DFT results

With DFT-PBEsol, we obtain for monoclinic Ni2CuSe4 (C2/m, No. 12) a ΔEf of -0.25 eV per atom.
With MACE-MPA-0 (machine-learned potential), we obtain for hexagonal AlPtV (P63/mmc, No. 194) a bulk elastic modulus of 156 GPa.
With RPA@r²SCAN, we obtain for tetragonal BiAuSr (P4/nmm, No. 129) a ΔEf of -0.67 eV per atom.
Calculations on tetragonal Ga4CuPd3La2 (P-4m2, No. 115) (-0.8% axial strain in the [100] direction) with DFT (r2SCAN) yield a uniaxial stress (tension positive) of -0.737 GPa.
With DFT-PBEsol, we obtain for monoclinic Al2Cu6CoRu3 (Cm, No. 8) (+3% axial strain in the [010] direction) a density of states within about 0.4 eV of the Fermi energy of 0.717 states/eV per atom, a spin polarization near the Fermi level of -20.91 %, a max. atomic spin moment ms of 1.585 μ_B, an energy difference ΔE with respect to the unstrained lattice of 2.794 meV atom⁻¹ and a uniaxial stress (tension positive) of 2.695 GPa.
Calculations on orthorhombic ZnPb2SSe2 (Cmc21, No. 36) with AM05 yield a calculated smallest direct gap of 1.566 eV.
With GW (G₀W₀@r²SCAN), we obtain for orthorhombic CdBa2S3 (Pnma, No. 62) a calculated electronic band gap of 3.27 eV.
Calculations on tetragonal V3Se (I-42m, No. 121) (keeping the V3S lattice) with DFT (r2SCAN) yield an average distance from each atom to its closest neighbor of 2.361 Å and a mean bond length between the Se site and its 8 nearest neighbours of 2.394 Å.
Calculations on TaNbSi3C5 (P3m1) (-2% uniaxial strain along [1-100]) with DFT (r2SCAN) yield a density of states within about 0.2 eV of the Fermi energy of 0.324 states/eV per atom, an energy difference ΔE with respect to the unstrained lattice of 5.703 meV atom⁻¹ and a uniaxial stress (tension positive) of -7.491 GPa.
Calculations on Co3Si (Pm-3m) with SCAN yield an average volume per atom of 11.0 Å³/atom.
Calculations on tetragonal GaTa4B (P4/mcc, No. 124) with DFT-PBEsol yield a ΔEf of -0.45 eV per atom.
Calculations on rhombohedral ordered Hg0.75Zn0.25Te (R3m, No. 160) with HSE12 yield a calculated smallest direct gap of 0.611 eV.
Calculations on h-Al2Ti (+0.75% biaxial strain parallel to (100)) with DFT (r2SCAN) yield an average volume per atom of 15.9 Å³/atom. In the lab, unstrained Al2Ti (Cmmm) shows a volume of 16.09 Å³/atom (diffraction).
With DFT (r2SCAN), we obtain for Ga3B3As4Sb2 (P3m1) (-2.4% biaxial strain in the (0001) plane) a cell parameter a of 3.721 Å, a density of 5.667 g/cc, an average distance from each atom to its closest neighbor of 2.263 Å and a minimum first-shell distance around Sb of 2.279 Å.
With MACE-MPA-0 (machine-learned potential), we obtain for Th3P4-type La3Te4 (-1% axial strain in the [110] direction) an energy difference ΔE with respect to the unstrained lattice of 0.490 meV atom⁻¹ and a uniaxial stress (tension positive) of -0.494 GPa.
Calculations on Ba3Lu2S6 (I4/mmm) with DFT (r2SCAN) yield an average volume per atom of 29.4 Å³/atom.